{"compound": "TlMnAlF6", "space_group": "P312, #149", "method": "DFT (LDA)", "largest spin moment on one atom [μB]": 4.856}
{"compound": "La3Fe5O12 garnet", "method": "PBEsol+U", "largest spin moment on one atom [μB]": 4.343}
{"compound": "GdNbO4", "space_group": "C2/c, #15", "method": "AM05+U+SOC", "largest spin moment on one atom [μB]": 6.820, "largest orbital moment on one atom, in size [μB]": 0.009}
{"compound": "Gd2O3", "system": "thin (11-20)-oriented layer, ≈7-Å-thick layer", "method": "HISS", "largest spin moment on one atom [μB]": 6.904}
{"compound": "TlMnAsI6", "space_group": "P312, #149", "system": "(11-20) surface plane, 7.3 Å thin film", "method": "DFT-HSE06", "largest spin moment on one atom [μB]": 4.465}
{"compound": "CaGe2O5", "space_group": "P-1", "system": "C substituting for O (site 4 of 5), 5% C", "method": "DFT-r2SCAN", "remark": "doubtful: two programs disagree under PBEsol", "largest spin moment on one atom [μB]": 1.068}
{"compound": "RhNiCuGa", "system": "(110) film, about 8 Å thick, with Mn for the outermost Cu", "method": "DFT-HSE06", "largest spin moment on one atom [μB]": 4.291}
{"compound": "Cs2RbMnO4", "space_group": "Imm2, #44", "system": "(100) surface plane, 12.5 Å thin film", "method": "r2SCAN+rVV10", "largest spin moment on one atom [μB]": 1.539}
{"compound": "Cs2AgFeCl6 double perovskite", "system": "point defect V_Cl⁰, calculated in a cell of 40 atoms", "method": "DFT-r2SCAN", "remark": "not the ground state; doubtful: the run may have ended in a false, metastable or unconverged electronic or spin state", "largest spin moment on one atom [μB]": 3.992}
{"compound": "EuMg2H6", "space_group": "P4/mmm, #123", "system": "point defect V_H⁰ (14-fold site), calculated in a cell of 36 atoms", "method": "r2SCAN+SOC", "largest spin moment on one atom [μB]": 6.548, "largest orbital moment on one atom, in size [μB]": 0.142}
{"compound": "Tl2MnSnBr6", "space_group": "R-3, #148", "method": "PBEsol+SOC", "largest spin moment on one atom [μB]": 4.316, "largest orbital moment on one atom, in size [μB]": 0.015}
{"compound": "Sr2SnO4", "space_group": "Cmce", "system": "V substituting for Sr, 8.33% V", "method": "DFT-HSE06", "remark": "doubtful: two programs disagree under PBEsol", "largest spin moment on one atom [μB]": 2.243}
{"compound": "Cs2CuMnI5Cl", "space_group": "Fmm2, #42", "method": "DFT-HSE06", "largest spin moment on one atom [μB]": 4.236}
{"compound": "Cs2MgCrH6", "space_group": "P-3m1, #164", "method": "DFT-PBEsol", "largest spin moment on one atom [μB]": 1.913}
{"compound": "VRu3Si2", "space_group": "P4/mmm", "system": "(110) surface, 8.2 Å film", "method": "DFT-HSE06", "remark": "doubtful", "largest spin moment on one atom [μB]": 1.739}
{"compound": "CrGeO4", "space_group": "I41md, #109", "system": "(110) surface plane, 4.4 Å thin film", "method": "DFT-r2SCAN", "largest spin moment on one atom [μB]": 1.703}
{"compound": "Ba2CuP2O8", "system": "thin (001)-oriented layer, t ≈ 13 Å, outermost O atoms replaced with Se", "method": "DFT-PBEsol", "largest spin moment on one atom [μB]": 0.423}
{"compound": "BaInVF6", "space_group": "P3m1", "method": "PBEsol+U", "largest spin moment on one atom [μB]": 1.832}
{"compound": "V2Ti2O7", "space_group": "P-1, #2", "system": "(010) surface plane, 5.0 Å thin film", "method": "DFT-r2SCAN", "largest spin moment on one atom [μB]": 1.516}
{"compound": "CuWO4", "space_group": "P21/c, #14", "method": "BEEF-vdW", "remark": "not the ground state; doubtful: the moment doesn't fit the electron count, so bands are partly filled on this k-mesh", "largest spin moment on one atom [μB]": 0.586, "measured": "CuWO4 (triclinic cuproscheelite, P-1): ordered moment = 0.67 μB (for Cu)"}
{"compound": "AgNi2GaF8", "space_group": "Cmmm, #65", "method": "DFT-PBEsol", "largest spin moment on one atom [μB]": 1.642}
{"compound": "HfTiGe2O8", "space_group": "Imm2, #44", "system": "point defect V_Ge⁰ (site 1 of 2), calculated in a cell of 24 atoms", "method": "DFT-r2SCAN", "largest spin moment on one atom [μB]": 0.614}
{"compound": "Rb2P2MnS6", "space_group": "P21/c, #14", "method": "GAM", "largest spin moment on one atom [μB]": 4.478}
{"compound": "Ca2FeIrO6", "space_group": "C2/m, #12", "system": "point defect V_Fe⁰, calculated in a cell of 40 atoms", "method": "DFT-r2SCAN", "remark": "not the ground state", "largest spin moment on one atom [μB]": 3.978}
{"compound": "VGaO3", "space_group": "Cmcm", "system": "(110) surface, 9.0 Å film", "method": "DFT-r2SCAN", "remark": "not the ground state", "largest spin moment on one atom [μB]": 1.473}
{"compound": "GeCu2O4", "space_group": "C2/c, #15", "method": "DFT-r2SCAN", "largest spin moment on one atom [μB]": 0.687, "measured": "GeCu2O4 (I41/amd): ordered moment = 0.89 μB (for Cu, 2 K, neutron powder diffraction)"}
{"compound": "ordered FrCl0.25Br0.75", "space_group": "Pm-3m, #221", "system": "point defect Se_Br, 1 in every 12 substituted", "method": "DFT-HSE06", "remark": "doubtful", "largest spin moment on one atom [μB]": 0.869}
{"compound": "CaPb2O2Cl2", "system": "point defect Sb_Pb in a sheet, 1 in every 10 substituted", "method": "DFT-HSE06", "remark": "doubtful", "largest spin moment on one atom [μB]": 0.134}
{"compound": "Li2UBr6", "space_group": "C2/m, #12", "method": "DFT-HSE06", "largest spin moment on one atom [μB]": 1.920}
{"compound": "CuSiO3", "space_group": "Pmma, #51", "method": "LDA+U", "remark": "not the ground state", "largest spin moment on one atom [μB]": 0.677}
{"compound": "Mg2InCr3S8", "space_group": "R-3m, #166", "method": "DFT-r2SCAN", "remark": "not the ground state", "largest spin moment on one atom [μB]": 2.921}
{"compound": "Fr2NaTlF6", "space_group": "Fm-3m, #225", "system": "point defect V_Fr⁰, calculated in a cell of 40 atoms", "method": "DFT (LDA)", "remark": "doubtful: the cell's symmetry or starting geometry may have kept it from a lower structure", "largest spin moment on one atom [μB]": 0.035}